| Compound | Space group | System | Theory | Remark | Result | expt. |
|---|---|---|---|---|---|---|
| LaP2RhRu | I-4m2, tetragonal | - | LAK | - | atomic volume 18.5 Å3/atom | - |
| rock-salt CdSe | - | at 1 GPa | HSE06 | - | atomic volume 22.7 Å3/atom | CdSe (P63mc) at ambient pressure: volume = 28.05 Å³/atom (diffraction) |
| K$_4$SnGeSe$_2$Te$_2$ | Pm | - | PBEsol | - | conduction-band effective mass 0.34 m_0 | - |
| Bi2O2Se | I4/mmm | at 5 GPa | PBEsol | without LO-TO splitting | highest-frequency Γ mode without LO–TO splitting 458 cm^-1 | - |
| TiWN | Imma | - | PBEsol | - | min. optical phonon freq. at Γ (imag. as negative) 132.0 cm^-1; λ$_e$-ph 0.443; electron mean free path at 300 K 4.773 nm | - |
| MgZr2Pd3 | P4/mmm | - | HSE06 | - | atomic volume 17.9 Å3/atom | - |
| K$_2$VCl$_3$F | Immm | - | PET-OMat-S (machine-learned potential) | not the ground state; without LO-TO splitting | highest-frequency Γ mode without LO–TO splitting 409 cm^-1 | - |
| Li2Au2SnPbO4 | C2 | - | r²SCAN | - | directional harmonic mean hole mass ⟨1/m$_h$*⟩⁻¹ 0.524 m_0 | - |
| Cr3Si-type Mo$_3$Sn | - | +0.8% biaxial strain in the (110) plane | PBEsol | - | DOS near E$_F$ (about ±0.2 eV) 0.602 states/eV per atom; total energy per atom referenced to zero strain 2.558 meV atom⁻¹; mean in-plane stress (negative in compression) 3.130 GPa | - |
| HfMoS$_4$ | Pm | - | optB88-vdW | - | DOS near E$_F$ (about ±0.2 eV) 0.610 states/eV per atom | - |
| HfNbCN | P4/mmm | - | r²SCAN | - | atomic volume 11.4 Å3/atom | - |
| BaZn$_2$PtAu | I4mm | - | r²SCAN | - | ΔH$_f$ -0.62 eV atom⁻¹ | - |
| MoCu$_3$ | Fm-3m | - | PBEsol | - | ΔH$_f$ 0.34 eV atom⁻¹ | - |
| omega-phase Ti | - | -1.2% uniaxial strain along [1-100] | r²SCAN | doubtful: the average over energy may be far from the value at the Fermi level itself, and can even change the other way | DOS near E$_F$ (about ±0.2 eV) 0.837 states/eV per atom | - |
| IrRhPt$_{10}$ | I4/mmm | at 3 GPa | r²SCAN | without LO-TO splitting | highest-frequency Γ mode without LO–TO splitting 209 cm^-1 | - |
| Y2LiSn | P4/mmm | - | PBEsol | - | bulk modulus 53 GPa | - |